Computed values

We ran r²SCAN on Nb<sub>4</sub>C<sub>3</sub>Bi<sub>2</sub> [P-3m1] and found that its net magnetic moment is 0.00 μB/atom.
We ran r²SCAN+rVV10 on the (100) facet of pyrite iridium ditelluride and found that its work function is 4.64 eV. Experiment gives IrTe2 (P-3m1) a work function of 5.3 eV (single crystal, (001) face, 298 K, photoemission secondary-electron edge).
When the (001) facet of ZnIr<sub>2</sub>S<sub>4</sub> [C2/m] is calculated with r²SCAN, the surface energy is 0.45 J/m2.
When Ti<sub>7</sub>InAl<sub>2</sub>B<sub>8</sub>Sb [P3m1] is calculated with r²SCAN, the net magnetic moment is 0.00 μB/atom.
When Y<sub>4</sub>C<sub>7</sub> [P2<sub>1</sub>/c] is calculated with r²SCAN, the bulk modulus is 121 GPa.
We ran revTPSS on CrTiN<sub>2</sub> [I4<sub>1</sub>/amd] and found that its net magnetic moment is 0.53 μB/atom.
When VSiO<sub>3</sub> [R-3] is calculated with r²SCAN+U, the shear modulus is 141 GPa and the Young's modulus is 351 GPa.
We ran r²SCAN on Pt<sub>2</sub>GaGe<sub>2</sub> [P6<sub>3</sub>/mmc] and found that its net magnetic moment is 0.00 μB/atom.
When Al<sub>2</sub>BiSb [R3m] is calculated with r²SCAN+rVV10, the bulk modulus is 52 GPa.
When Cs<sub>6</sub>LiGa<sub>4</sub>NbS<sub>12</sub> [C2] is calculated with HSE06, the computed band gap is 3.54 eV.
When Zr2Co [I4/mcm] is calculated with r²SCAN, the largest atomic moment is 0.89 μB, the magnetisation is 0.00 T, the size of the spin polarisation at Fermi level is 0.00 % and the lead of parallel spins over the best other order is -21 meV per magnetic atom.
When CsPd<sub>3</sub>Se<sub>3</sub> [Fmmm] is calculated with r²SCAN, the density is 5.93 g/cm³, the energy above competing phases is 122 meV/atom, the cohesive energy is 3.49 eV/atom and the states at Fermi level is 0.44 per eV per atom.
When the (01-11) facet of T2-MgAl<sub>2</sub>C<sub>2</sub> [P-3m1] is calculated with r²SCAN, the surface energy is 1.60 J/m2.
We ran r²SCAN on the (10-14) facet of Ti<sub>3</sub>VO<sub>6</sub> [R-3] and found that its surface energy is 1.31 J/m2.
When LaGd<sub>3</sub> [P6<sub>3</sub>/mmc] is calculated with r²SCAN+rVV10, the shear modulus is 22 GPa and the Young's modulus is 54 GPa.
When Pb<sub>3</sub>TiO<sub>6</sub> [Cmc2<sub>1</sub>] is calculated with r²SCAN+rVV10, the depth of the self-trapped electron's level is 1.36 eV and the electron self-trapping energy is 0.51 eV.